Simulation summary

Q: What does GGA-PBEsol give for AgGaSeTe (space group Cc) (+1.2% biaxial strain in the (001) plane)?
A: The volume is 27.1 Å³ per atom.

Q: What does PET-MAD-S 1.6 (machine-learned potential) give for Ir₂Pd (space group I4/mmm)?
A: The volume is 14.4 Å³ per atom.

Q: What does GGA-PBE give for TiBrCl (space group Imma)?
A: The volume is 22.6 Å³ per atom.

Task: estimate the GGA-PBEsol result for double perovskite Cs2AgInF6 (space group Fm-3m).
Answer: volume 18.3 Å³ per atom

Task: estimate the SevenNet-0 (machine-learned potential) result for Ba₃Al₂TiO₈ (space group Cm).
Answer: volume 15.4 Å³ per atom

Q: What does MACE-MPA-0 (machine-learned potential) give for B2 PtMn (space group Pm3̄m) (remark: not the ground state)?
A: The volume is 15.1 Å³ per atom.
Experimentally, PtMn (P4/mmm) has a volume of 14.66 Å³/atom (diffraction).

Q: What does GGA-PBEsol give for CdMnTe₂ (space group Cm)?
A: The volume is 31.4 Å³ per atom.

Task: estimate the GGA-PBEsol result for PtNi₂PdGe₂Si₂ (space group Pm).
Answer: volume 13.9 Å³ per atom

Q: What does PET-OMAD-S (machine-learned potential) give for WSiC₂ (space group R3m) (+2.25% uniaxial strain along [0001])?
A: The volume is 11.6 Å³ per atom.

Q: What does PBE+D3(BJ) give for InGaSSe (space group P-6m2) (+2% biaxial strain in the (0001) plane)?
A: The volume is 25.8 Å³ per atom.

Task: estimate the MACE-MPA-0+D3(BJ) (machine-learned potential) result for Mo2Se3Te (space group P3m1) (-0.75% biaxial strain in the (0001) plane).
Answer: volume 21.1 Å³ per atom

Q: What does PET-OMAD-S (machine-learned potential) give for Cd₃STe₂ (space group Cm) (-2.4% biaxial strain in the (001) plane)?
A: The volume is 30.0 Å³ per atom.

Q: What does PET-OMAD-S (machine-learned potential) give for WTi2 (space group I4/mmm) (+1.5% biaxial strain in the (001) plane)?
A: The volume is 16.1 Å³ per atom.

Q: What does AM05 give for Li₂RhInO₄ (space group P3̄m1)?
A: The volume is 12.7 Å³ per atom.

Q: What does r²SCAN give for ordered Cd₀.₅Zn₀.₅Te (space group P3m1)?
A: The volume is 31.8 Å³ per atom.

Q: What does PET-MAD-S 1.6 (machine-learned potential) give for MgCu2-type ZrW₂ (+1.5% biaxial strain in the (001) plane)?
A: The volume is 18.9 Å³ per atom.
Experiment gives unstrained ZrW2 (Fd-3m) a volume of 18.40 Å³/atom (diffraction).

Task: estimate the GGA-PBE result for YLuAl₂O₆ (space group P3̄m1) (at 20 GPa).
Answer: volume 10.8 Å³ per atom

Q: What does GGA-PBE give for α-tungsten(VI) oxide (space group P4/nmm)?
A: The volume is 14.3 Å³ per atom.
When WO3 (P4/nmm) is measured, the volume is 13.83 Å³/atom (diffraction).

Task: estimate the PET-MAD-S 1.6 (machine-learned potential) result for LiAuTe (space group P63/mmc).
Answer: volume 24.0 Å³ per atom

Q: What does GGA-PBEsol give for Al₂Cu₃ (space group R3̄m)?
A: The volume is 13.1 Å³ per atom.

Q: What does r²SCAN give for ordered Hf₀.₂₅Zr₀.₅Ti₀.₂₅O₂ (space group P4̄m2) (at 4 GPa)?
A: The volume is 10.7 Å³ per atom.

Task: estimate the GFN1-xTB (tight binding) result for ordered Zr₀.₂₅Ti₀.₇₅N (space group R3̄m).
Answer: volume 9.4 Å³ per atom

Q: What does PET-MAD-S 1.6 (machine-learned potential) give for ordered Ga₀.₇₅Al₀.₂₅As (space group Pm) (-2% biaxial strain in the (001) plane)?
A: The volume is 22.1 Å³ per atom.

Q: What does PET-OMat-S (machine-learned potential) give for WMoCo2 (space group Cmmm)?
A: The volume is 13.0 Å³ per atom.

Q: What does GGA-PBEsol give for HfTa₂W₂Cr (space group C2/m)?
A: The volume is 16.8 Å³ per atom.

Q: What does PBE+U give for Li₂WFe₃O₈ (space group Cc)?
A: The volume is 11.0 Å³ per atom.

Q: What does GFN1-xTB (tight binding) give for Sn₄Ge₃C (space group P4̄3m)?
A: The volume is 24.0 Å³ per atom.

Q: What does SevenNet-l3i5 (machine-learned potential) give for ordered In₀.₈Al₀.₂Sb (space group R3m)?
A: The volume is 35.3 Å³ per atom.

Q: What does GGA-PBEsol give for Ru₂PtAg (space group P3m1)?
A: The volume is 14.5 Å³ per atom.

Q: What does r²SCAN give for ordered Hf₁.₅Ti₀.₅AlC (space group P3̄m1) (+0.75% biaxial strain in the (0001) plane)?
A: The volume is 16.1 Å³ per atom.

Task: estimate the PET-MAD-S 1.6 (machine-learned potential) result for Mo₂NbN₃ (space group P3̄m1).
Answer: volume 10.4 Å³ per atom

Task: estimate the LDA result for ordered Sn₀.₁₂₅Ge₀.₆₂₅Si₀.₂₅ (space group R3m) (-1.5% biaxial strain in the (0001) plane).
Answer: volume 22.0 Å³ per atom